r2SCAN with spin–orbit coupling run on anti-bixbyite Mg3P2 finished: r²SCAN bandgap including SOC = 1.95 eV [experiment: band gap = 1.6 eV (approximate value)]
r2SCAN with spin–orbit coupling run on Rb3RuH7 [Fmm2] finished: r²SCAN bandgap including SOC = 2.91 eV
r2SCAN with spin–orbit coupling run on Hg1 O4 S1 [#31] finished: r²SCAN bandgap including SOC = 1.93 eV [experiment: band gap = 4.13 eV (298 K, UV-Vis-NIR transmittance)]
r2SCAN with spin–orbit coupling run on Mg2PaNpO8 [Cmmm] finished: r²SCAN bandgap including SOC = 0.52 eV
r2SCAN with spin–orbit coupling run on La2 O9 Si1 Ti2 [#12] finished: r²SCAN bandgap including SOC = 3.09 eV
r2SCAN with spin–orbit coupling run on O4 Ti1 Zr1 [#109] finished: r²SCAN bandgap including SOC = 2.74 eV [experiment: O4 Ti1 Zr1 (alloy, Pbcn): band gap = 3.65 eV (diffuse reflectance at room temperature)]
r2SCAN with spin–orbit coupling run on C20H22F4I2N4O2 [#2] finished: r²SCAN bandgap including SOC = 3.05 eV
r2SCAN with spin–orbit coupling run on Ce1 Cl2 F2 [#65] finished: r²SCAN bandgap including SOC = 0.98 eV